First-principles data

According to optB88-vdW, rhombohedral InSe has a V/N of 30 Å³/atom.
At the PBE0 level, Sm4GaSbS9 (Aea2) shows a V/N of 23 Å³/atom. In the lab, it shows a volume of 22.52 Å³/atom (293 K, diffraction).
According to optB88-vdW, orthorhombic I has a V/N of 41 Å³/atom. In experiments on it, the volume is 41.15 Å³/atom (100 K, diffraction).
According to SCAN, Ag7PbP3S12 (P21/c) has a V/N of 22 Å³/atom. Experimentally, Ag7PbP3S12 (P21/c) has a volume of 21.37 Å³/atom (293 K, diffraction).
According to revPBE+D3, chalcopyrite CuAlTe2 has a V/N of 26 Å³/atom.
At the B3LYP level, chloropyromorphite (Pb5(PO4)3Cl) shows a V/N of 16 Å³/atom. In the lab, it shows a volume of 15.14 Å³/atom (diffraction).
According to vdW-DF3-opt2, Bi6Cu3S10I (Pnma) has a V/N of 24 Å³/atom. Experiment gives it a volume of 23.98 Å³/atom (296 K, diffraction).
At the PBEsol level, B2 CsAu shows a V/N of 36 Å³/atom. Experiment gives it a volume of 38.60 Å³/atom (293 K, diffraction).
At the PBE level, TlTiO(PO4) (Pna21) shows a V/N of 14 Å³/atom. Experiment gives TlTiO(PO4) (Pna21) a volume of 13.72 Å³/atom (293 K, diffraction).
According to PBE, AlB2-type CrB2 has a V/N of 8 Å³/atom. As measured, it has a volume of 7.82 Å³/atom (diffraction).
At the r2SCAN+D4 level, diamond cubic Sn shows a V/N of 35 Å³/atom. In experiments on it, the volume is 34.19 Å³/atom (diffraction).
According to r2SCANh, PbVO3Cl (Pnma) has a V/N of 16 Å³/atom.
At the vdW-DF-cx level, γ′-Fe4N shows a V/N of 10 Å³/atom. Experimentally, Fe4N (P-43m) has a volume of 10.89 Å³/atom (diffraction).
At the vdW-DF3-opt2 level, monoclinic CdSiO3 shows a V/N of 13 Å³/atom. As measured, it has a volume of 12.62 Å³/atom (293 K, diffraction).
According to vdW-DF-cx, B2 ScPt (Pm-3m) has a V/N of 17 Å³/atom. When it is measured, the volume is 17.48 Å³/atom (diffraction).
At the rVV10 level, Nb3Se5Cl7 (P21/m) shows a V/N of 25 Å³/atom. Experimentally, it has a volume of 24.81 Å³/atom (diffraction).
According to B3LYP, β-FeSe (P4/nmm) has a V/N of 43 Å³/atom. As measured, it has a volume of 19.65 Å³/atom (293 K, diffraction).
According to rev-vdW-DF2, hexagonal InN has a V/N of 16 Å³/atom. When InN (P63mc) is measured, the volume is 15.39 Å³/atom (diffraction).
At the r2SCAN+D3 level, C15 ZrZn2 (Fd-3m) shows a V/N of 16 Å³/atom. Measurements on it find a volume of 16.86 Å³/atom (diffraction).
At the AM05 level, Ba3Dy2P4S16 (Pbcn) shows a V/N of 25 Å³/atom. In the lab, it shows a volume of 24.72 Å³/atom (293 K, diffraction).
According to MS2, Tl2Te3 (Cc) has a V/N of 34 Å³/atom. When Tl2Te3 (Cc) is measured, the volume is 32.91 Å³/atom (diffraction).
At the rev-vdW-DF2 level, LiV3O8 (P21/m) shows a V/N of 11 Å³/atom. In the lab, LiV3O8 (P21/m) shows a volume of 11.48 Å³/atom (diffraction).
According to HSEsol, ThOTe (P4/nmm) has a V/N of 21 Å³/atom. When it is measured, the volume is 21.27 Å³/atom (100 K, diffraction).
According to BLYP, CsTmZnTe3 (Cmcm) has a V/N of 40 Å³/atom. Measurements on it find a volume of 34.86 Å³/atom (153 K, diffraction).